{"formula": "KFeO2 (potassium ferrite)", "sg": "Pbca", "xc": "LAK", "V/N [A^3/atom]": 16, "measured": "volume 15.55 Å³/atom (diffraction)"}
{"formula": "Rb2TeI6 (rubidium hexaiodotellurate)", "sg": "Fm-3m", "xc": "optB88-vdW", "a-axis lattice constant [angstrom]": 11.630}
{"formula": "CrP4", "sg": "C2/c", "xc": "SCAN", "formation energy per atom [eV/atom]": -0.3}
{"formula": "Bi2Ga4O9", "sg": "Pbam", "xc": "vdW-DF2", "elastic constant C33 [GPa]": 179, "elastic constant C44 [GPa]": 54.6, "elastic constant C66 [GPa]": 62.6}